Compound & Space group & Functional & Result & observed \\
\hline
AmBr$_2$ (americium dibromide) & P2$_1$/c, No. 14 & DFT (PBEsol) & Debye temperature from elastic wave velocities 126.6 K & - \\
hexagonal LiO & P63/mmc & PBEsol+D3(BJ) & calculated energy gap 2.26 eV & optical gap = 3.0 eV (powder, 295 K, UV/Vis diffuse reflectance) \\